ZrGeO₃ (R3̄)
functional: r²SCAN+rVV10
largest principal value of the r2SCAN BTE lattice thermal conductivity tensor at 300 K: 8.48 W m-1 K-1

tetradymite (Bi2Te2S) (R-3m)
functional: HSE
calculated min. direct gap: 0.84 eV
experimental value: band gap = 0.22 eV (polycrystal, from the Seebeck coefficient against temperature)

Zr₄N (P2/m)
functional: r²SCAN
calculated electronic band gap: 0.00 eV

MgHg2ZnS4 (I-4)
functional: r²SCAN+rVV10
E_form: -0.75 eV atom⁻¹

CaIn2O4 (Pnma), temperature: 300, mass of: Ca, mass: 87.6
functional: Boltzmann equation in r²SCAN, with Ca's mass set to 87.6
Tr(κph)/3 at T = 300 K from the phonon Boltzmann equation at the r2SCAN level, with one atomic species assigned a different mass: 3.41 W m-1 K-1
largest eigenvalue of κ_lat (r2SCAN, phonon BTE, T = 300 K, one element's mass altered): 5.58 W m-1 K-1
smallest principal component of the lattice thermal conductivity tensor at 300 K from the Boltzmann transport equation with r²SCAN and a modified mass for one element: 2.31 W m-1 K-1
lattice thermal conductivity anisotropy κ_max/κ_min at 300 K with one element's mass changed (BTE, r2SCAN): 2.42
isotopically pure average lattice thermal conductivity at 300 K (r2SCAN, BTE, one element's mass changed): 3.43 W m-1 K-1
mean relative phonon linewidth at 300 K (BTE, r2SCAN, one element's mass changed): 3.35 %

AuIrLa₂ (P2₁/m), (101̄) facet
functional: r²SCAN
surface energy γ: 0.86 J m-2

CuInCl4 (P-42c)
functional: r²SCAN+rVV10
volumetric mass density: 3.53 g cm⁻³
energy above the convex hull of competing phases: 75 meV/atom
cohesive energy: 3.11 eV atom⁻¹

BeY₂O₄ (Pnma)
functional: r²SCAN+rVV10
net spin moment: 0.00 μB per atom

Zr2TiN (Immm)
functional: isotropic Eliashberg theory in r²SCAN
Tc (iso. Eliashberg, r2SCAN, incl. any SOC correction): 0.2 K

Te2O3F2 (P-1)
functional: r²SCAN+D4
E_form: -1.55 eV atom⁻¹

Rb₂SiP₂ (Ibam)
functional: r²SCAN+rVV10
r2SCAN-BTE κl ∥ a at 300 K: 1.31 W m-1 K-1
κph(300 K) parallel to b from the Peierls–Boltzmann equation at the r²SCAN level: 0.96 W m-1 K-1
κph ∥ c (300 K, BTE, r2SCAN): 4.88 W m-1 K-1
Λ50 at 300 K (phonon BTE, r2SCAN): 12.2 nm
average lattice thermal conductivity κL at 300 K without isotope scattering (Boltzmann transport equation, r2SCAN): 2.40 W m-1 K-1
τ_4ph⁻¹/τ_tot⁻¹ for heat-carrying modes (r2SCAN-BTE, T = 300 K): 9.3 %

CdMo₂C (P6₃/mmc)
functional: r²SCAN
shear modulus μ: 90 GPa
Young's modulus: 231 GPa

Mo9NiSi6 (Cm)
functional: r²SCAN+rVV10
calculated electronic band gap: 0.00 eV

La₄O₄Se₃ (Amm2), (100) facet
functional: r²SCAN
surface energy γ: 0.84 J m-2

clinopyroxene MgGeO₃ (C2/c)
functional: HSE
a-axis lattice thermal conductivity at 300 K (BTE, HSE06): 9.12 W m-1 K-1
κph,b (300 K, HSE06 BTE): 8.28 W m-1 K-1
c-axis lattice thermal conductivity at 300 K from the Boltzmann transport equation with HSE06: 14.21 W m-1 K-1
thermal-conductivity-weighted median phonon mean free path at 300 K from HSE06 BTE calculations: 65.8 nm
Tr(κL)/3 of the isotope-pure crystal at 300 K from the phonon Boltzmann equation with HSE06: 11.12 W m-1 K-1
HSE06-BTE ratio of four-phonon to total scattering for heat-conducting modes at T = 300 K: 3.8 %

Al₂Sc₅O₂ (Imma)
functional: r²SCAN
electron–phonon coupling constant times mean square phonon energy: 237 meV²
logarithmic average phonon frequency ω_log in r2SCAN, including any spin-orbit correction: 20.0 meV